DFT results

Calculations on In5GaAs6 in No. 115 with MACE-MPA-0 (machine-learned potential) yield a volume of 28.7 Å³/atom. With DFT-r2SCAN, we obtain for In3GaAs4 in No. 160 a volume of 27.1 Å³/atom. Experimentally, unstrained Nb3Sn (Pm-3n) has a density of 8.91 g/cm³ (x-ray lattice parameters). With DFT-r2SCAN, we obtain for Nb3Sn in No. 221 (-0.5% biaxial strain in the (111) plane) a lattice constant a of 4.204 Å, a density of 8.886 g/cm³, a mean distance to the nearest neighbour of 2.963 Å, a shortest distance from Nb to its first shell of neighbours of 2.963 Å, a longest distance from Nb to its first shell of neighbours of 2.981 Å and a strain normal to the (111) plane of 0.413 %. With DFT-HSE06, we obtain for a sheet of PtSe2 (+4.8% biaxial strain in its plane) (remark: doubtful: the k-points may have missed a band edge, or a crossing of bands) a computed band gap of 1.55 eV. In experiments on Ba2ScNbO6 (Fm-3m), a = 8.234 Å (X-ray powder diffraction). With DFT-PBEsol, we obtain for double perovskite Ba2ScNbO6 a lattice constant a of 8.191 Å, a density of 6.146 g/cm³, a mean distance to the nearest neighbour of 2.184 Å, a shortest distance from Sc to its first shell of neighbours of 2.104 Å and a longest distance from Sc to its first shell of neighbours of 2.104 Å. Calculations on InGa2P3 in No. 44 (at 1 GPa) with DFT-PBEsol yield a volume of 21.5 Å³/atom. Calculations on VO2 in No. 136 (on the lattice of NbO2) with DFT-PBEsol yield a density of states within about 0.2 eV of the Fermi level of 0.669 states/eV per atom, a spin polarisation near the Fermi level of 98.67 % and a largest spin moment on one atom of 1.093 μB. With TPSS, we obtain for Au3Ag3Sn2 in Pm (on the lattice of Au3Cu3Sn2) a density of states at the Fermi level of 0.240 states/eV per atom. With DFT (LDA), we obtain for Mg3ZnO4 in No. 8 a hole mass (harmonic mean over directions) of 2.071 m_e. With PET-OMat-S (machine-learned potential), we obtain for Pd3Sn in No. 59 (-0.8% biaxial strain in the (100) plane) an energy relative to the unstrained cell of 1.555 meV/atom and a mean in-plane stress, positive in tension of -1.954 GPa. Calculations on GaInBN3 in P3m1 with DFT-r2SCAN yield a hole mass (harmonic mean over directions) of 0.447 m_e. With PET-OMAD-S (machine-learned potential), we obtain for NbW6 in No. 12 a bulk modulus of 272 GPa. Calculations on Mg2ZnO3 in No. 164 with DFT-PBE yield a volume of 9.8 Å³/atom. With DFT-PBE, we obtain for In2AlGaSe6 in Cm a mean distance from the Se site to its first shell of neighbours of 2.613 Å. With DFT-PBE, we obtain for Pb4SSe3 in No. 47 a computed smallest direct gap of 0.384 eV. Calculations on SnSiC2 in P3m1 (-2% uniaxial strain along [0001]) with DFT-r2SCAN yield a hole mass (harmonic mean over directions) of 0.489 m_e. With DFT-PBEsol, we obtain for SrCuSb in P63/mmc (remark: doubtful) a density of states within about 0.2 eV of the Fermi level of 0.090 states/eV per atom. In experiments on La2O3 (C-form, Ia-3), the optical gap is 5.6 eV (film, onset of strong absorption, UV absorption edge). Calculations on hexagonal La2O3 in No. 164 (-3% biaxial strain in the (0001) plane, other dimensions held) with PBE0@PBE (remark: doubtful: the step to a band edge, which was taken from another method's bands, may not hold here) yield a computed smallest direct gap of 6.508 eV. With optB88-vdW, we obtain for Hf2S3Te in No. 156 a density of states within about 0.2 eV of the Fermi level of 0.178 states/eV per atom. With DFT-PBEsol, we obtain for Sc2Ga2AlN5 in No. 119 a mean electron effective mass of 0.33 m_e. With DFT-PBE, we obtain for Mg2Cu3Si-type Mn2Co3Ge a volume of 12.7 Å³/atom. Calculations on Ru2Co in No. 189 (on the lattice of Ru2Pt) with vdW-DF yield a density of states within about 0.2 eV of the Fermi level of 1.330 states/eV per atom, a spin polarisation near the Fermi level of -1.03 % and a largest spin moment on one atom of 1.075 μB. As measured, Ba2ScTaO6 (Fm-3m) has a band gap of 4.66 eV (powder, diffuse reflectance). With LAK, we obtain for Ba2ScTaO6 in No. 25 a computed band gap of 1.75 eV. Calculations on Ta3Nb3Ge2 in No. 155 with PET-OMAD-S (machine-learned potential) yield a formation energy of -0.28 eV/atom. With DFT-PBE, we obtain for PtMn2 in No. 71 (on the lattice of PtNi2) a density of states within about 0.2 eV of the Fermi level of 1.363 states/eV per atom, a mean Fermi velocity of 2.753 10⁵ m/s, a spin polarisation near the Fermi level of -3.32 % and a largest spin moment on one atom of 0.918 μB. With DFT-PBEsol, we obtain for Pb5Se3Te2 in No. 12 (-0.5% biaxial strain in the (001) plane) a longest distance from Se to its first shell of neighbours of 3.100 Å and a strain normal to the (001) plane of 0.389 %. Calculations on a nanosheet of Hf2TiSnS8 (+0.5% uniaxial strain in its plane, at right angles to a shortest lattice vector) with DFT-PBE yield an ionization energy of 6.36 eV. Calculations on Ba3MnPtO6 in R-3c with DFT-r2SCAN yield a net magnetic moment of 0.46 μB/atom. With DFT-PBE, we obtain for LiAgTaNbO6 in No. 5 a hole mass (harmonic mean over directions) of 2.451 m_e. In the lab, unstrained NaF (Fm-3m) shows a volume of 12.44 Å³/atom (303 K, diffraction). Calculations on rock-salt NaF in Fm-3m (-1% biaxial strain in the (001) plane) with DFT-r2SCAN yield a volume of 11.8 Å³/atom. As measured, Al0.5In0.5N (alloy, wurtzite, P63mc) has an optical gap of 2.56 eV (film, sputtered on sapphire, degenerate n-type 10^20-10^21 cm-3, Burstein-Moss shifted). Calculations on InAlN2 in I-42d with DFT-PBEsol yield a computed band gap of 1.37 eV. When unstrained BN (P63/mmc) is measured, the volume is 9.04 Å³/atom (diffraction). Calculations on h-BN in P63/mmc (-3% uniaxial strain along [1-100]) with DFT (LDA) yield a volume of 8.5 Å³/atom.